Simulation summary

| Crystal | Space group | Case | experimental value | Method | Volume per atom [Å^3/atom] |
|---|---|---|---|---|---|
| tin monosulfide (SnS) | Imm2 | -2% uniaxial strain along [001] | unstrained SnS (Pnma): volume 24.54 Å³/atom (diffraction) | optB88-vdW | 25.5 |
| RuPdSi4 (ruthenium palladium silicide) | R-3m | - | - | r²SCAN | 15.4 |